Calculated properties

| Formula | Symmetry | Theory | Average volume per atom [Å^3/atom] | measured |
|---|---|---|---|---|
| Bi3Br2IS | C2/m | r2SCAN+rVV10 | 34.3 | - |
| BNa3P2 | P21/c | r2SCAN+rVV10 | 22.3 | volume = 23.12 Å³/atom (diffraction) |